DFT results

- Cu4AgGa [Cmmm]: HSE density of states within about 0.2 eV of the Fermi level 0.236 states/eV per atom
- hexagonal FeGe [P6/mmm], +2.4% uniaxial strain along [11-20]: DFT-LDA density of states within about 0.2 eV of the Fermi level 0.929 states/eV per atom, spin polarisation near the Fermi level -64.30 %, largest spin moment on one atom 1.387 μB; vs measured: unstrained FeGe (P6/mmm): ordered moment 1.7 μB (for Fe, roughly)
- MnOBr [Pmmn, #59]: rVV10 density of states within about 0.2 eV of the Fermi level 0.349 states/eV per atom, spin polarisation near the Fermi level 99.91 %, largest spin moment on one atom 3.447 μB
- TiMoReS6 [Cm]: HSE (remark: doubtful: the run may have ended in a false, metastable or unconverged electronic or spin state) density of states within about 0.2 eV of the Fermi level 0.075 states/eV per atom
- WNi7 [Fm-3m, #225], under uniaxial strain of +2.4% in the [111] direction, other dimensions fixed: DFT-LDA density of states within about 0.2 eV of the Fermi level 1.176 states/eV per atom
- W2RuPd2Si4 [P3m1]: HSE density of states within about 0.2 eV of the Fermi level 0.312 states/eV per atom
- Fe7Sn [I4/mmm, #139], under uniaxial strain of -2% in the [001] direction: GGA-PBEsol density of states within about 0.2 eV of the Fermi level 0.908 states/eV per atom, spin polarisation near the Fermi level -13.72 %, largest spin moment on one atom 2.442 μB, magnetocrystalline anisotropy (positive for an easy axis) 0.043 meV/atom, magnetocrystalline anisotropy per volume (positive for an easy axis) 0.575 MJ/m³, orbital moment of the most magnetic element 0.056 μB
- Pd2In [C2/m, #12]: HSE density of states within about 0.2 eV of the Fermi level 0.232 states/eV per atom, shear modulus (Hill average) 48.13 GPa, Young's modulus (Hill average) 129.6 GPa, Poisson's ratio (Hill average) 0.346, longitudinal speed of sound in a polycrystal 4.318 km/s, transverse speed of sound in a polycrystal 2.095 km/s
- TaMoSSe3 [P3m1, #156]: optB88-vdW density of states within about 0.2 eV of the Fermi level 0.491 states/eV per atom
- ZrNb2Mn [P4/mmm, #123], under uniaxial strain of +4.5% in the [110] direction, other dimensions fixed: vdW-DF2 density of states within about 0.2 eV of the Fermi level 1.072 states/eV per atom, mean Fermi velocity 3.331 10⁵ m/s, energy relative to the unstrained cell 18.81 meV/atom, uniaxial stress, positive in tension 7.254 GPa
- MnOsSi2 [P21, #4]: GGA-PBEsol density of states within about 0.2 eV of the Fermi level 0.606 states/eV per atom, spin polarisation near the Fermi level -39.14 %, largest spin moment on one atom 0.822 μB
- Ti5Nb4Al [P4/mmm, #123]: r²SCAN density of states within about 0.2 eV of the Fermi level 1.627 states/eV per atom